At the DFT (PBE) level, Li₂Cu₂WS₄ [I-42m] shows a volume of 18 Å³/atom.
At the DFT (PBE) level, Sr2TiNbO6 [P4/mmm] (remark: doubtful: it includes the strain energy of another functional's geometry) shows a formation energy of -3.1 eV/atom.
At the DFT (PBEsol) level, MnRu₃ [P4/mmm] (remark: doubtful) shows a lowest optical phonon at the zone centre (negative if imaginary) of 136.7 cm⁻¹.
According to PW91, La₃Ge₂N₃O₄ [Immm] has a calculated band gap of 0.3 eV.
At the r2SCAN meta-GGA level, YSc₂N₃ [P-3m1] shows a lowest optical phonon at the zone centre (negative if imaginary) of 148.6 cm⁻¹.
According to DFT (PBE), ZnGeTi2O6 [R3] (-3% biaxial strain in the (0001) plane) has a calculated band gap of 1.2 eV.
At the DFT (PBE) level, KNaTa₂O₆ [P4/mmm] (-2.4% biaxial strain in the (110) plane) shows a calculated smallest direct gap of 2.429 eV.
According to DFT (PBE), tantalum monoarsenide (TaAs) [I4₁md] (+1% biaxial strain in the (001) plane) (remark: without LO-TO splitting) has a highest zone-center phonon of 249 cm-1. Experiment gives TaAs (I41md) a highest zone-centre phonon of 261 cm⁻¹ (at room temperature, by polarised Raman scattering, on a single crystal).
At the DFT (PBEsol) level, a sheet of Ga₂SeS (remark: doubtful) shows an electron affinity of 3.6 eV.
According to DFT (PBEsol), Tl₂ClBr [R-3m] has a lattice constant a of 4.559 Å, a lattice constant c of 22.28 Å, a density of 6.510 g/cm³ and a mean distance to the nearest neighbour of 3.197 Å.
According to SevenNet-l3i5 (machine-learned potential), cubic perovskite barium titanium oxide (-0.8% uniaxial strain along [110]) has a lowest optical phonon at the zone centre (negative if imaginary) of -242.1 cm⁻¹.
According to GW (G0W0 from PBE), Si₃GeO₈ [Cmmm] has a calculated band gap of 6.2 eV.
At the DFT-LDA level, cesium monoxide (Cs₂O) [R-3m] (-3% uniaxial strain along [1-100]) shows a calculated band gap of 0.4 eV. Experiment gives unstrained Cs2O (R-3m) a band gap of 2.0 eV (approximate).
According to WC, SnSi₅ [P2₁/m] (+2% biaxial strain in the (001) plane) (remark: doubtful: the gap is so narrow that the bands may be inverted) has a hole mass (harmonic mean over directions) of 0.227 m_e.
At the DFT-LDA level, Cd₃SeTe₂ [P3m1] (-3.6% uniaxial strain along [0001]) shows a calculated smallest direct gap of 0.346 eV.
According to Stillinger-Weber (force field), Hg₃Se₂Te [P6₃mc] has a shear modulus (Hill average) of 16.51 GPa, a Young's modulus (Hill average) of 44.39 GPa, an elastic constant C11 of 69.65 GPa, an elastic constant C12 of 37.33 GPa, an elastic constant C13 of 34.38 GPa and an elastic constant C33 of 75.50 GPa.
At the r2SCAN meta-GGA level, CdSn₃Te₄ [P-43m] shows a volume of 43 Å³/atom.
At the DFT (PBE) level, In₂AlP₃ [P-3m1] (P3m1 order with 17% unlike pairs) shows a volume of 20 Å³/atom.
At the r²SCAN+SOC level, a sheet of hafnium(IV) selenide (HfSe₂) shows an ionization potential of 6.6 eV.
According to revPBE, Cu3Au-type ZrIr₃ has a bulk modulus of 261 GPa.
According to r²SCAN+rVV10, Ag₂ClF [P4/mmm] has an electron effective mass of 0.34 m_e.
At the LDA (VWN) level, scandium oxysulphide (Sc₂O₂S) [I4/mmm] (on the lattice of Sc2O2Se) shows a hole mass (harmonic mean over directions) of 0.644 m_e.
At the MACE-MPA-0 (machine-learned potential) level, Ge2Si5 [Cm] (at 2 GPa) shows a volume of 21 Å³/atom.
At the r2SCAN meta-GGA level, rock-salt TiN [Fm-3m] shows a volume of 10 Å³/atom. Experiment gives TiN (Fm-3m) a volume of 9.49 Å³/atom (diffraction).